Computed values

| crystal | symmetry | case | experimental value | method | remark | top optical phonon [cm-1] |
|---|---|---|---|---|---|---|
| HfW2S2Se4 | P3m1 | - | - | rVV10 | without LO-TO splitting | 332 |
| AuNaRb3ICl2 | Pm, no. 6 | +0.75% shear strain between [100] and [010] | - | PBEsol | without LO-TO splitting | 148 |
| BaSI | Immm, no. 71 | - | - | r2SCAN | without LO-TO splitting | 488 |
| Zn2SnO4 | Cmmm | - | Zn2SnO4 (inverse spinel, Fd-3m): highest zone-centre phonon 667 cm⁻¹ (ceramic, 300 K, Raman spectroscopy) | MACE-MPA-0 (machine-learned potential) | without LO-TO splitting | 616 |
| trigonal Se | P3_121, no. 152 | +1.5% uniaxial strain along [1-100], other dimensions held | unstrained Se (trigonal, P3121): highest zone-centre phonon 233 cm⁻¹ (vibrational spectroscopy) | r2SCAN+D3(BJ) | doubtful: it relaxed to a cell whose proportions differ from the given one's by over 8%; without LO-TO splitting | 237 |
| LaCu2Zn2 | I4/mmm | +3% biaxial strain in the (110) plane, other dimensions held | - | PET-OMAD-S (machine-learned potential) | without LO-TO splitting | 163 |
| LaAg2Al3 | P6/mmm | on the lattice of LaPd2Al3 | - | PBEsol | without LO-TO splitting | 421 |
| 10H-ZnS | - | -1.5% biaxial strain in the (11-20) plane | unstrained ZnS (F-43m): highest zone-centre phonon 277 cm⁻¹ (Raman scattering at room temperature) | PBEsol | without LO-TO splitting | 347 |